With HSE06, we obtain for trigonal BaO₄Sn₃ (P3̄m1, trigonal) a calculated least direct gap of 2.14 eV.
With HSE06, we obtain for cuspidine-type Ga₂Nd₄O₉ (remark: 4f levels left out) a calculated least direct gap of 5.18 eV and a calculated band gap with spin-orbit coupling of 5.17 eV.
Calculations on orthorhombic AlIn₂N₃ (Cmc2₁, orthorhombic) with HSE06 yield a calculated least direct gap of 2.10 eV, a calculated band gap with spin-orbit coupling of 2.10 eV, a density of 6.12 g/cm³ and an energy above competing phases of 63 meV/atom.
With HSE06, we obtain for monoclinic SSc₂Se₂ (C2/m, monoclinic) a calculated least direct gap of 2.37 eV and a calculated band gap with spin-orbit coupling of 1.41 eV.
With HSE06, we obtain for orthorhombic Cu₃SbSe₃ (Pnma, orthorhombic) a calculated least direct gap of 1.52 eV and a calculated band gap with spin-orbit coupling of 1.27 eV. In the lab, it shows an optical gap of 0.95 eV (roughly, from a Tauc plot for an indirect gap, at room temperature, by optical absorption, on a powder).
Calculations on cubic AuSbSr₂ (Fm3̄m, cubic) with HSE06 yield a calculated least direct gap of 0.97 eV and a calculated band gap with spin-orbit coupling of 0.73 eV.
With HSE06, we obtain for Rb2TaNiS4 (C2/c) a calculated least direct gap of 2.58 eV and a calculated band gap with spin-orbit coupling of 2.55 eV.
With HSE06, we obtain for AgAl3As2Te2 (P-4m2) a calculated least direct gap of 1.66 eV.
Calculations on rhombohedral S₂W with HSE06 yield a calculated least direct gap of 2.30 eV and a calculated band gap with spin-orbit coupling of 1.48 eV. Experiment gives it a smallest direct gap of 2.06 eV (3R, 77 K, A exciton transition energy, exciton binding not added) and an optical gap of 2.07 eV (3R).
With HSE06, we obtain for monoclinic As₃Ge₂Mg₂P (C2, monoclinic) a calculated least direct gap of 1.77 eV, a calculated band gap with spin-orbit coupling of 1.72 eV, a density of 3.89 g/cm³ and an energy above competing phases of 13 meV/atom.
Calculations on orthorhombic Cu₃NaO₂ (Ibam, orthorhombic) with r²SCANh yield a calculated least direct gap of 1.99 eV, a density of 5.35 g/cm³ and an energy above competing phases of 56 meV/atom.
With HSE06, we obtain for CaV2O6 (C2/m) a calculated least direct gap of 4.65 eV, a density of 2.90 g/cm³ and an energy above competing phases of -32 meV/atom.